Simulation summary

- WFe2Ni [P4/mmm, tetragonal], -0.8% biaxial strain in the (001) plane: DFT (LDA) magnetic moment per atom 0.00 μ_B/atom
- VCl3 [C2/c, monoclinic], at 2 GPa: HSE06+D3(BJ) magnetic moment per atom 0.50 μ_B/atom
- MnS [Fm-3m, cubic]: DFT (LDA) (remark: not the ground state) magnetic moment per atom 2.02 μ_B/atom
- Co2PtIr2Al3 [Pmm2, orthorhombic]: DFT-PBEsol magnetic moment per atom 0.17 μ_B/atom
- Co3Ni5Sn4 [P3m1, trigonal]: DFT-r2SCAN (remark: doubtful) magnetic moment per atom 0.34 μ_B/atom
- Mg2FePN4 [Fmm2, orthorhombic]: MS-B86bl magnetic moment per atom 0.00 μ_B/atom
- Ba3FeTa2O9 [P-3m1]: DFT-HSE06 magnetic moment per atom 0.27 μ_B/atom
- C6H18Cr2N12 [R-3, rhombohedral], at 2 GPa: rVV10 magnetic moment per atom 0.16 μ_B/atom
- Zr2VS4Te2 [Cm, monoclinic], +4.5% shear strain between [010] and [001]: BEEF-vdW magnetic moment per atom 0.14 μ_B/atom
- Hf2Fe2In [P4/mbm, tetragonal]: DFT-r2SCAN magnetic moment per atom 0.68 μ_B/atom
- β-Mn2V2O7, -2.4% biaxial strain in the (001) plane, other dimensions held: DFT-HSE06 magnetic moment per atom 0.91 μ_B/atom
- Ca2CrSbO6 [C2/m, monoclinic], spins 120° spiral: DFT-HSE06 magnetic moment per atom 0.00 μ_B/atom [observed: Ca2CrSbO6 (P21/c): saturation moment per atom 0.236 μB (powder, 5 K, magnetometry)]